1T-TiSe2, nanosheet, 2 monolayers; SCAN; calculated band gap 0.00 eV [experiment: TiSe2 (normal phase, 3 trilayers, P-3m1): band gap 0.04 eV (few layers, film, 3 layers, 300 K, ARPES lineshape fitting)]
KO4Cl in Pnma, #62; PBE0@PBE; calculated band gap 8.40 eV [experiment: band gap 6.0 eV (approximate value)]
WO2 in R3m, #160; HSE06@PBE; calculated band gap 1.83 eV
wurtzite GeC (10-10) surface in P63mc, #186, 14.1 Å slab, dangling bonds saturated with H; HSE06@PBE; calculated band gap 3.40 eV
CdP2 in I4122, #98; LDA; calculated band gap 0.68 eV [experiment: CdP2 (phase not stated): band gap 1.93 eV (approximate)]
Ga2Tl2STe3 in Cmcm, #63; PBE0@PBE; calculated band gap 1.65 eV
AlCu, (001) film, about 13 Å thick (on the ordered crystal's own axes), with Ag for the outermost Cu; LDA; calculated band gap 0.00 eV
AlInAsSb (11-20) surface in P3m1, #156, 10.8-Å-thick slab; r²SCAN; calculated band gap 1.23 eV
zinc-blende MgTe; PBE; calculated band gap 2.32 eV [experiment: band gap 3.6 eV]
ZnMgSe2 (11-20) surface in R3m, #160, 12.2-Å-thick slab; HSE06; calculated band gap 3.18 eV
InN in F-43m, (110) surface, 16.1 Å film; PBE; calculated band gap 0.25 eV [experiment: bulk InN (zincblende, F-43m): band gap 0.61 eV (direct)]
beta-CuCl (11-20) surface, 7.6-Å-thick slab; HSE06+D3(BJ); calculated band gap 3.12 eV [experiment: bulk CuCl (zincblende, F-43m): band gap 3.4 eV]
WGeSi in C2/m, #12; PW91; calculated band gap 0.00 eV
SnPtS4 in P2/m, sheet, 2 layers; PBEsol; calculated band gap 1.18 eV
WS2 in P63/mmc; PBE+D3(BJ); calculated band gap 0.87 eV [experiment: band gap 1.49 eV (scanning tunnelling spectroscopy)]
α-LiAlO2 in R-3m, (11-20) surface, 5.6 Å film; PBEsol; calculated band gap 3.52 eV
AlInN2 in P4/mmm; HSE06@PBE; calculated band gap 2.41 eV [experiment: Al0.5In0.5N (alloy, wurtzite, P63mc): optical gap 2.56 eV (film, sputtered on sapphire, degenerate n-type 10^20-10^21 cm-3, Burstein-Moss shifted)]
In3Ga3S2Se4 in Cm; PBE0@PBE; calculated band gap 1.83 eV
TaSi (0001) surface in P63/mmc, #194, 19.7-Å-thick slab; LDA; calculated band gap 0.00 eV
BaCdSbF in P4/nmm, (100) surface, 7.0 Å film; PBE+D3(BJ); calculated band gap 0.48 eV
Cd2Hg3Se2Te3 in Imm2, (100) surface, 9.0 Å film; PBE; calculated band gap 0.93 eV
AlGaN2 (11-20) surface in P3m1, #156, 9.5-Å-thick slab; HSE06@PBE; calculated band gap 3.49 eV
GaRbS2 in C2/c, #15; r²SCAN0; calculated band gap 5.19 eV
TiCd in P4/nmm, (100) surface, 5.7 Å film; r²SCAN; calculated band gap 0.00 eV
BN, (110) thin film, with a thickness of about 8 Å; HSE06; calculated band gap 3.86 eV
Sn2Pb6Se5S3 in Pm; HSE06; calculated band gap 0.29 eV
BiY3O4Cl4, nanosheet; HSE06@PBE; calculated band gap 4.92 eV
SnSiO4 in Pnc2, #30; PBE+D3; calculated band gap 2.29 eV
Al5Cu in P2/m, #10; PBE; calculated band gap 0.00 eV
AgB in P63/mmc, #194; LAK; calculated band gap 0.00 eV
MgSn5O6 in Pm, sheet, 1 layer; LDA; calculated band gap 2.74 eV
demicheleite-(I) (BiSI); PBE+D3; calculated band gap 1.81 eV [experiment: band gap 1.5 eV (powder, room-temperature diffuse reflectance)]